Si₃CSn₂ (Imm2), biaxially strained by -0.75% in the (100) plane | r²SCAN | computed band gap: 0.00 eV
Nb₃MoCN₂ (Imm2) | HSE | average volume per atom: 11.6 Å³ per atom
AlB2N2P (I-4m2), +3% uniaxial strain along [110] | sX-LDA | computed band gap: 1.67 eV
Y₃Ru₂Au (P4/mmm) | r²SCAN (remark: doubtful) | unscreened plasma energy in the basal plane: 3.854 eV | bulk resistivity × MFP, directional mean: 13.97 10⁻¹⁶ Ω m² | ρλ figure of merit for basal-plane transport: 21.00 10⁻¹⁶ Ω m²
BaMg2S3 (P-3m1) | r²SCAN | harmonic average of the effective mass of holes over crystal directions: 0.508 m₀
rutile NbO₂ | MS-PBEl | average volume per atom: 11.9 Å³ per atom [observed: NbO2 (I41/a): volume = 11.72 Å³/atom (diffraction)]
Zr₃SSe₅ (P3m1), under 1 GPa pressure | M08-SO | computed band gap: 3.10 eV
Ta2NiAu (P4mm) | DFT-LDA | average DOS within approximately ±0.2 eV of the Fermi level: 0.686 states/eV per atom | ⟨vF⟩: 2.859 10⁵ m/s